Computed values

Zr2AgAl (space group P4/mmm)
functional: GGA-PBEsol
mean density of states in a window of roughly ±0.2 eV centred on E_F: 0.811 states/eV per atom
average v_F: 3.790 10⁵ m/s
Hill shear modulus: 50.46 GPa
polycrystalline Young's modulus (Hill): 131.9 GPa
elastic stiffness c11: 152.1 GPa
elastic stiffness c12: 87.59 GPa

AgCuF6 (space group R-3, No. 148), -1.2% biaxial strain in the (11-20) plane
functional: r²SCAN
highest spin magnetic moment among all atomic sites: 1.076 Bohr magnetons
strain energy per atom: 1.135 meV atom⁻¹
average in-plane stress (σ_xx + σ_yy)/2 (tensile > 0): -1.251 GPa

K2NaBi (space group F-43m)
functional: HSEsol
theoretical band gap: 0.48 eV

Ca4ClHN2 (space group R-3m, No. 166)
functional: r²SCAN
volume: 17.4 Å³ per atom

Cd2CsMg2P3 (space group R-3m, No. 166)
functional: MACE-MPA-0 (machine-learned potential)
elastic stiffness c44: 18.13 GPa
ν (Hill average): 0.268
aggregate compressional wave velocity V_P: 4.000 km s⁻¹
polycrystalline transverse sound velocity: 2.252 km s⁻¹
Debye temperature from elastic constants: 252.1 K

N2TiY (space group R-3m, No. 166)
functional: r2SCAN+D3(BJ)-ATM
E_form: -1.90 eV/atom

KRbMgZn2Se4 (space group Cm)
functional: r2SCAN-L
electron effective mass: 0.24 m_e

BaCaO2 (space group P4/mmm, No. 123)
functional: r²SCAN
remark: doubtful: two programs disagree under PBEsol
energy relative to the composition-weighted average of BaO and CaO in their Fm-3m forms: 199.3 meV atom⁻¹

ScRhTe (space group F-43m), +2.25% biaxial strain in the (001) plane
functional: rev-vdW-DF2
remark: without LO-TO splitting
top zone-centre optical mode: 221 cm^-1

moganite (silicon dioxide) (space group C2/c, No. 15), +1.5% biaxial strain in the (010) plane
functional: non-SCC DFTB (tight binding)
volume: 13.0 Å³ per atom
expt.: unstrained SiO2 (C2/c): volume 12.67 Å³/atom (298 K, diffraction)

Sc3ZnN (space group Pm-3m)
functional: HSE
lowest Γ-point phonon frequency excluding acoustic modes (imaginary reported as negative): 144.2 cm^-1

AgCuPt2 (space group P4mm, No. 99)
functional: r²SCAN
E_form: -0.04 eV/atom

tungstenite (tungsten disulphide) (space group P6_3/mmc, No. 194), +2% uniaxial strain along [11-20]
functional: GFN1-xTB (tight binding)
remark: doubtful: it relaxed to a cell whose proportions differ from the given one's by over 8%
strain energy per atom: 3.907 meV atom⁻¹
uniaxial stress (tension positive): 3.594 GPa

Cl4OOsTl (space group C2/m, No. 12), +3% biaxial strain in the (100) plane, other dimensions held
functional: r2SCAN+rVV10
remark: without LO-TO splitting
top zone-centre optical mode: 578 cm^-1

ScSbO4 (space group C2/m)
functional: HSE
remark: without LO-TO splitting
top zone-centre optical mode: 876 cm^-1

Ge3Si11 (space group R3m, No. 160)
functional: r²SCAN
a: 3.880 Å
lattice constant c: 66.50 Å
mass density: 3.027 g/cc
average nearest-neighbor distance: 2.364 Å

Ba3HfTi2O9 (space group P-3m1)
functional: SevenNet-0 (machine-learned potential)
lowest Γ-point phonon frequency excluding acoustic modes (imaginary reported as negative): -133.0 cm^-1

GaPSSi (space group P3m1, No. 156)
functional: LDA
remark: doubtful
electron effective mass: 0.30 m_e

H6KRuY (space group F-43m, No. 216)
functional: r²SCAN
E_form: -0.50 eV/atom

AgSc4Zr (space group P4/mmm, No. 123), on the lattice of MgSc4Zr
functional: PBEsol+SOC
mean density of states in a window of roughly ±0.2 eV centred on E_F: 1.597 states/eV per atom

CsI6In2La (space group R3, No. 146), +1.6% biaxial strain in the (0001) plane
functional: rev-vdW-DF2
theoretical lowest direct bandgap: 2.061 eV

MgHg3S4 (space group I-42m)
functional: PET-OMat-S+D3(BJ) (machine-learned potential)
remark: without LO-TO splitting
top zone-centre optical mode: 347 cm^-1

Ga3Ge2O14SbSr3 (space group P321, No. 150), +3% biaxial strain in the (0001) plane
functional: r²SCAN
ε(0): 14.1

Al6As3GaP4 (space group R3m, No. 160), -2% biaxial strain in the (11-20) plane
functional: r²SCAN
remark: without LO-TO splitting
top zone-centre optical mode: 487 cm^-1